First-principles data

Mg4 S1 Se3 [Pm-3m], external pressure of 3 GPa; PBEsol (remark: without LO-TO splitting); ω_max(Γ) 268 cm^-1
Br3 Cs1 Rb2 [P-3m1], cell parameters taken from CsRb2Cl3; DD-r²SCANH; theoretical direct gap Eg,dir 7.500 eV
F6 Ni1 Sc1 [P-1], cell parameters taken from ScPtF6; PBEsol+DMFT; highest long-lived on-site d-electron moment in the paramagnetic (PM) phase 2.823 Bohr magnetons; largest unscreened (instantaneous) d-shell local moment 2.850 Bohr magnetons
Cu3Au-type TiPt3, external pressure of 4 GPa; HISS+SOC (remark: without LO-TO splitting); ω_max(Γ) 186 cm^-1
CrB-type niobium monoboride, -1.6% equibiaxial strain in (001); PBEsol+DMFT; theoretical energy band gap 0.00 eV [experiment: unstrained NbB (Cmcm): band gap = 0 eV (a metal, no gap)]
Cu2 Mg1 O4 Si1 [C2/m]; vdW-DF; effective mass of electrons 0.50 mₑ
VPd3 [Pm-3m]; optB88-vdW; elastic stiffness coefficient c12 148.7 GPa; elastic stiffness coefficient c44 107.2 GPa; max. atomic spin moment ms 1.368 Bohr magnetons; Poisson's ratio from the Hill-averaged bulk and shear moduli 0.308; longitudinal wave velocity of the polycrystalline aggregate 5.301 km/s; vt (polycrystal) 2.792 km/s [experiment: VPd3 (I4/mmm): longitudinal speed of sound = 5.137 km/s (polycrystal, ultrasonic), transverse speed of sound = 2.66 km/s (by ultrasonic measurement, on a polycrystal)]
Ni5 Sc1 [F-43m], biaxially strained by +1.6% in the (111) plane, cell otherwise fixed; HSE06; min. optical phonon freq. at Γ (imag. as negative) 103.3 cm^-1
Co1 Ga1 Sr1 [P4/nmm]; HSE06; theoretical energy band gap 0.00 eV
Ag3 Se4 Ta1 [P-43m]; r2SCAN (remark: without LO-TO splitting); ω_max(Γ) 251 cm^-1
chalcopyrite ZnGeAs2 [I-42d], -3% uniaxial strain along [100], other dimensions held; PBEsol+D3(BJ); strain energy Es 7.130 meV/atom; uniaxial stress (tension positive) -3.484 GPa
ZnSn4SeTe4 [I4mm]; HISS; atomic volume 29.8 Å^3/atom
Cd1 F6 K2 Zn1 [Fm-3m]; HSE06 (remark: without LO-TO splitting); ω_max(Γ) 521 cm^-1
B6SbP5 [P31m]; HSE06 (remark: doubtful: it includes the strain energy of another functional's geometry); formation energy from the elements -0.30 eV/atom
Mg1 Pt1 Sc1 [Cmcm], -1.5% equibiaxial strain in (001); r2SCAN; electronic density of states near the Fermi level (within about 0.2 eV) 0.580 states/eV per atom; strain energy Es 4.966 meV/atom; average of the two in-plane principal stresses (tension taken as positive) -2.848 GPa
Ca3 Ge1 O5 [P-43m]; HSE06; theoretical energy band gap 4.06 eV
CsKLi2S2 [P4mm]; r2SCAN; directional harmonic mean hole mass ⟨1/mh*⟩⁻¹ 1.147 mₑ
cinnabar mercury telluride, under +1.2% shear between [11-20] and [0001]; optB88-vdW; strain energy Es 0.225 meV/atom; shear stress τ 0.182 GPa
Al2 N4 Sc1 Y1 [P4/mmm]; HSE06 (remark: without LO-TO splitting); ω_max(Γ) 703 cm^-1
Ni4 W1 [I4/m]; WC; electronic density of states near the Fermi level (within about 0.4 eV) 1.013 states/eV per atom
Mg1 Ni2 Ti1 [Fm-3m]; r2SCAN (remark: doubtful: two programs disagree under PBEsol); intrinsic resistivity at 300 K 17.9 μΩ cm
Au1 N1 Pd1 Sr2 [P4/mmm]; MS-B86bl; electronic density of states near the Fermi level (within about 0.2 eV) 0.273 states/eV per atom
Ag2 Ca3 Ga1 [Cmmm]; LAK; electronic density of states near the Fermi level (within about 0.2 eV) 0.496 states/eV per atom
Ge1 Sb1 Ta1 [P4/nmm]; HSE06; elastic stiffness coefficient c33 321.7 GPa; elastic stiffness coefficient c44 85.95 GPa; Poisson's ratio from the Hill-averaged bulk and shear moduli 0.230; longitudinal wave velocity of the polycrystalline aggregate 4.942 km/s; vt (polycrystal) 2.926 km/s; Debye temperature from elastic constants 362.4 K